CsAuMnTe2 in Cmme, spins up-up-down by LDA -> net magnetic moment μ 0.33 Bohr magnetons per atom
CoNi3 in I4/mmm by HISS -> net magnetic moment μ 1.05 Bohr magnetons per atom; vs experiment: CoNi3 (alloy, Fm-3m): saturation moment per atom = 0.9625 μB (magnetic induction)
Bi3CrNbO9 in P2_1, #4 by PBE+U -> net magnetic moment μ 0.14 Bohr magnetons per atom
Fe2CoPt2Ni3 in Pmmm, at 16 GPa by revTPSS -> net magnetic moment μ 1.31 Bohr magnetons per atom